PET-OMAD-S (machine-learned potential) predicts that AlZr<sub>4</sub>In<sub>5</sub> in #123 has a lowest optical phonon at the zone centre (negative if imaginary) of -34.63 cm⁻¹.
r2SCAN meta-GGA predicts that Ta<sub>2</sub>TiSiC<sub>4</sub> in #156 ((10-10) biaxial strain, ε = +2%) has a density of states within about 0.2 eV of the Fermi level of 0.459 states/eV per atom, an energy relative to the unstrained cell of 9.953 meV/atom and a mean in-plane stress, positive in tension of 6.184 GPa.
rVV10 predicts that C<sub>14</sub>H<sub>14</sub>N<sub>4</sub>O<sub>6</sub> in #2 (+1.5% axial strain in the [100] direction) has a calculated band gap of 1.82 eV.
revTPSS gives HfV<sub>3</sub>O<sub>8</sub> in #12 (remark: doubtful: it includes the strain energy of another functional's geometry) a formation energy of -2.55 eV/atom.
DFT (PBEsol) predicts that Ba<sub>2</sub>FeTaO<sub>6</sub> (barium iron tantalate) in #123 (+1.6% biaxial (001) strain at constant perpendicular cell length) (remark: not the ground state) has a magnetic moment of 0.41 μB/atom.
PBE+U predicts that CaNi<sub>3</sub>Sn<sub>4</sub>O<sub>12</sub> in #204 has a volume of 11.8 Å³/atom.
DFT (PBEsol) gives La<sub>2</sub>MnIr<sub>2</sub> in #12 a lattice constant a of 7.075 Å, a lattice constant b of 8.807 Å, a lattice constant c of 4.191 Å, a density of 11.28 g/cm³, a mean distance to the nearest neighbour of 2.730 Å and a β of the conventional cell of 126.1 °.
r2SCAN meta-GGA gives ThCuPO in #129 ((110) biaxial strain, ε = -1%) a reflectance at 589 nm of 41.54 %, a refractive index at 589 nm of 4.279, an extinction coefficient at 589 nm of 1.189, a refractive index at 193 nm of 2.485 and an extinction coefficient at 193 nm of 1.694.
HSE06+D3(BJ) predicts that Ti<sub>4</sub>Se<sub>6</sub>TeS in #1 has a calculated band gap of 0.00 eV.
Experiment gives unstrained ZnS (P63mc) an electron mass of 0.28 m_e (experimental value quoted from Madelung's 1992 compilation). DFT-LDA gives wurtzite zinc sulphide in #186 (sheared by +1.2% between the [1-100] and [11-20] axes) an electron effective mass of 0.17 m_e.
r2SCAN+D3(BJ) predicts that C<sub>16</sub>H<sub>12</sub>N<sub>2</sub>O<sub>8</sub>PtS<sub>4</sub> in #2 (P = 6 GPa) (remark: without LO-TO splitting) has a highest zone-center phonon of 3283 cm-1.
HSE06 hybrid DFT gives Li<sub>2</sub>HPS<sub>4</sub> in #1 (-3% [100] uniaxial strain, lateral dimensions fixed) (remark: doubtful: two programs disagree under PBEsol) a calculated band gap of 3.73 eV.
HSE06 hybrid DFT gives SrCa<sub>3</sub>Ir<sub>2</sub>Ag<sub>2</sub>N<sub>2</sub> in #53 a density of states within about 0.4 eV of the Fermi level of 0.331 states/eV per atom.
r2SCAN meta-GGA gives Ca2Ir2Al in Immm (+1.5% uniaxial strain along [001]) a calculated band gap of 0.00 eV.
HSEsol predicts that RuCo<sub>2</sub>IrRh<sub>2</sub>Al<sub>6</sub> in #25 (Pmm2 ordering, 33% unlike pairs) has a calculated band gap of 0.00 eV.
HSE06 hybrid DFT predicts that Au<sub>3</sub>Ag<sub>4</sub>Cu<sub>2</sub>In<sub>3</sub> in #156 has a calculated band gap of 0.00 eV.
PET-OMat-S (machine-learned potential) gives BiGa<sub>3</sub>N<sub>4</sub> in #25 a lowest optical phonon at the zone centre (negative if imaginary) of 79.87 cm⁻¹.
r2SCAN meta-GGA gives Sr<sub>3</sub>HfTiO<sub>7</sub> in #107 an electron effective mass of 0.72 m_e.
HSE06 hybrid DFT gives PbTeWO<sub>6</sub> in #143 a calculated band gap of 4.10 eV.
mTASK gives Y2SiCrO8 in I-4 an onset of strong absorption (10 per μm) of 2.315 eV, a reflectance at 589 nm of 17.08 %, a refractive index at 589 nm of 2.379, an extinction coefficient at 589 nm of 0.243, a refractive index at 193 nm of 1.855 and an extinction coefficient at 193 nm of 0.613.
optB88-vdW predicts that Ir5CuAl4 in P4/mmm (-0.5% biaxial strain in the (001) plane) has a calculated band gap of 0.00 eV.
AK13 gives Cd<sub>5</sub>OTe<sub>4</sub> in #119 (P = 1.5 GPa) a hole mass (harmonic mean over directions) of 1.052 m_e.
r2SCAN meta-GGA gives BaSiTe3 in C2/m an electron effective mass of 0.69 m_e.
DFT (PBEsol) gives In<sub>2</sub>AgSb in #38 a density of states within about 0.2 eV of the Fermi level of 0.378 states/eV per atom and a mean Fermi velocity of 7.000 10⁵ m/s.